PET-MAD-S 1.6 (machine-learned potential) run on zincblende CdS (F4̄3m) finished: κ_l,avg (300 K) = 15.25 W/(m K), κ_l,avg (300 K, no isotope scattering) = 16.07 W/(m K) [observed: CdS (wurtzite, P63mc): thermal conductivity = 0.16 W/(cm K) (298 K)]
DFT-PBEsol run on lead cadmium telluride Pb₂CdTe₃ (P3̄m1) finished: Hill shear modulus = 19.34 GPa, VRH-averaged elastic modulus E = 51.17 GPa, elastic modulus C11 = 72.25 GPa, elastic modulus C12 = 32.51 GPa, elastic modulus C13 = 39.56 GPa, elastic modulus C33 = 65.56 GPa
DFT (LDA) run on In₂SeS (R3m) finished: average volume per atom = 26.5 Å³ per atom
MACE-MPA-0 (machine-learned potential) run on TiTaCN (P4/mmm) finished: compression modulus = 309 GPa
DFT-r2SCAN run on yttrium carbide Y₂C (R3̄m), +3% uniaxial strain along [0001], other dimensions held finished: basal-plane ρλ = 15.45 10⁻¹⁶ Ω m², c-axis resistivity–mean free path product = 56.38 10⁻¹⁶ Ω m², energy difference ΔE with respect to the unstrained lattice = 7.116 meV atom⁻¹, tension-positive uniaxial stress = 3.057 GPa
PET-OMat-S (machine-learned potential) run on strontium zinc arsenide SrZn₂As₂ (P3̄m1) finished: κ_l,avg (300 K) = 3.641 W/(m K), phonon thermal conductivity κ_ph in the plane normal to c at 300 K = 4.030 W/(m K), lattice contribution to the c-axis thermal conductivity at 300 K = 2.861 W/(m K), κ_l,avg (300 K, no isotope scattering) = 3.666 W/(m K)
LDA (VWN) run on marcasite-type FeSe₂ (Pnnm), +2% uniaxial strain along [001] finished: computed smallest direct gap = 0.883 eV
DFT-PBEsol run on In (I4/mmm), +1.2% uniaxial strain along [100] finished: average volume per atom = 25.6 Å³ per atom [observed: unstrained In (I4/mmm): volume = 25.49 Å³/atom (diffraction)]
DFT-r2SCAN run on W₂BSi (P6̄m2) finished: lowest ω_opt(Γ) (< 0 if imaginary) = 150.4 cm-1, phonon resistivity ρ_ph perpendicular to c at T = 300 K = 65.78 micro-ohm cm, 300 K lattice-scattering resistivity along c = 30.74 micro-ohm cm, electron-phonon interaction constant lambda = 1.009, mean free path of electrons at 300 K = 2.535 nm
DFT-PBE run on LuH2 (Fm-3m), on the lattice of LaH2 finished: elastic modulus C44 = 18.81 GPa, Voigt-Reuss-Hill Poisson ratio ν_VRH = 0.022, polycrystalline longitudinal sound velocity = 2.629 km/s, polycrystalline transverse sound velocity = 1.838 km/s, θ_D from elastic constants = 240.5 K
DFT-r2SCAN run on AlB2-type HfB₂, -1.6% uniaxial strain along [0001] finished: intrinsic resistivity at 300 K = 4.8 micro-ohm cm [observed: unstrained HfB2 (P6/mmm): resistivity = 10 μΩ cm]
DFT-PBEsol run on copper oxide Cu₂O (Pn3̄m), +1.5% biaxial strain in the (001) plane, other dimensions held finished: nearest-neighbor distance averaged over all atoms = 1.851 Å, min. O–1NN distance = 1.851 Å, maximum first-shell O–neighbour separation r_max = 1.851 Å